Calculated properties

HSE06+D3(BJ) run on ZrO2 [R-3m] finished: V/N = 13.0 A^3/atom; vs measured: ZrO2 (P21/c): volume = 11.73 Å³/atom (298 K, diffraction)
rMS-RPBEl run on In1 Nb1 Ti2 [Fm-3m, #225] finished: V/N = 18.0 A^3/atom
r2SCAN meta-GGA run on Sc2TiB6 [P6/mmm] finished: V/N = 9.5 A^3/atom
HSE06 hybrid DFT run on Ag1 Al1 Hg2 O4 [I-42m, #121] finished: V/N = 15.0 A^3/atom
DFT-LDA run on In2 O6 Sn1 Sr1 [R3, #146] finished: V/N = 13.3 A^3/atom
SevenNet-l3i5 (machine-learned potential) run on Al3 Cu1 Ta4 [P3m1, #156] finished: V/N = 16.9 A^3/atom
TPSS run on fcc Pd, under biaxial strain of -1.5% in the (111) plane finished: V/N = 14.7 A^3/atom; vs measured: unstrained Pd (Fm-3m): volume = 14.75 Å³/atom (diffraction)
r2SCAN meta-GGA run on Ga1 In2 N1 Sb2 [P3m1, #156], under biaxial strain of +1.5% in the (11-20) plane finished: V/N = 26.4 A^3/atom
HSE06 hybrid DFT run on Ba1 In2 O4 [P6₃22, #182] finished: V/N = 19.4 A^3/atom; vs measured: Ba1 In2 O4 (P21/c): volume = 14.68 Å³/atom (diffraction)
DFT (PBEsol) run on Al1 Ga1 In1 Sb3 [Pmm2, #25] finished: V/N = 30.6 A^3/atom
r2SCAN meta-GGA run on VIr3 [P63/mmc] finished: V/N = 13.8 A^3/atom; vs measured: VIr3 (Pm-3m): volume = 13.85 Å³/atom (diffraction)
PET-OMat-S+D3(BJ) (machine-learned potential) run on 2H-WSe₂, under biaxial strain of +1.5% in the (0001) plane finished: V/N = 20.4 A^3/atom; vs measured: unstrained WSe2 (P63/mmc): volume = 20.26 Å³/atom (diffraction)
SevenNet-l3i5 (machine-learned potential) run on Au2 Cu1 Zn2 Zr1 [C2/m, #12] finished: V/N = 16.9 A^3/atom
r²SCAN+D3(BJ) run on S2 Se4 Sn2 Ti1 [C2/m, #12] finished: V/N = 24.0 A^3/atom
DFT (PBEsol) run on As3 Cl2 I1 Sr6 [C2/m, #12] finished: V/N = 31.8 A^3/atom
r2SCAN meta-GGA run on Ni1 Pt7 [Fm-3m, #225], under biaxial strain of +2% in the (001) plane finished: V/N = 15.0 A^3/atom
SevenNet-0 (machine-learned potential) run on Ca1 La7 Zn2 [Amm2, #38] finished: V/N = 33.3 A^3/atom
DFT-LDA run on Pb3 S3 Se2 Sn2 [R3m, #160], pressurized to 0.5 GPa finished: V/N = 25.1 A^3/atom
DFT-LDA run on Al1 La1 [Pm-3m, #221] finished: V/N = 25.8 A^3/atom
HSE06 hybrid DFT run on SrPdSb [Cmcm] finished: V/N = 27.5 A^3/atom
HSE06+D3(BJ) run on In1 Sb1 Se1 Te2 [C2/m, #12] finished: V/N = 28.3 A^3/atom
CAM-B3LYP run on F4 Pd1 Zn1 [I-4, #82] (remark: doubtful: it relaxed to a cell whose proportions differ from the given one's by over 8%) finished: V/N = 15.6 A^3/atom
r2SCAN meta-GGA run on Ag1 Al6 Cu1 Ni4 [C2/m, #12] finished: V/N = 12.6 A^3/atom
DFT (PBEsol) run on ordered In₀.₁₂₅Ga₀.₃₇₅Al₀.₅N [P3m1, #156] finished: V/N = 11.4 A^3/atom